| compound | space group | system | functional | remark | result | experimental value |
|---|---|---|---|---|---|---|
| orthorhombic Co1 Fe2 H6 Y1 | Amm2, No. 38 | - | PBE | - | density of states within about 0.2 eV of the Fermi level 0.609 states/eV per atom; spin polarisation near the Fermi level -46.33 %; largest spin moment on one atom 2.092 μB | - |
| rhombohedral Fe3 In1 O6 | R3, No. 146 | - | PBEsol | - | formation energy -1.35 eV per atom | - |
| rhombohedral Pb7 S4 Se3 | R3̄m, No. 166 | uniaxially strained by +2.25% along [0001], zero transverse strain | PBE | - | electron effective mass 0.15 electron masses | - |
| zinc-blende GaAs | F-43m | -3% uniaxial strain along [111] | PBE | - | lowest optical phonon at the zone centre (negative if imaginary) 254.2 cm⁻¹ | - |
| orthorhombic As2 Ga4 P1 Sb1 | Amm2, No. 38 | under uniaxial strain of +1% in the [010] direction | GFN1-xTB (tight binding) | - | volume 24.9 Å³ per atom | - |
| Cd2Sb2O7 | C2/m | - | r2SCAN | - | computed band gap 1.54 eV | - |
| orthorhombic Ag3 Co1 | Pmm2, No. 25 | under uniaxial strain of -1.5% in the [100] direction | PBEsol | doubtful | mean Fermi velocity 2.713 10⁵ m/s | - |
| alpha-germanium(IV) nitride | - | -1.6% biaxial strain parallel to (0001) | r2SCAN | - | volume 12.1 Å³ per atom | - |
| Pt10Zn3Sn3 | Amm2 | +2.4% biaxial strain in the (100) plane | SevenNet-0 (machine-learned potential) | - | volume 16.7 Å³ per atom | - |
| monoclinic Cu2 In2 S3 Se1 | C2, No. 5 | - | PBEsol | doubtful | density 5.114 g/cm³ | - |
| monoclinic Ge1 O8 Si2 Zr1 | C2, No. 5 | -4.5% biaxial strain parallel to (100) | rigid-ion Morse (force field) | - | volume 14.8 Å³ per atom | - |
| 3C-SiC | F-43m | at 12 GPa | revTPSS | - | volume 9.8 Å³ per atom | SiC (F-43m) at ambient pressure: volume 10.35 Å³/atom (diffraction) |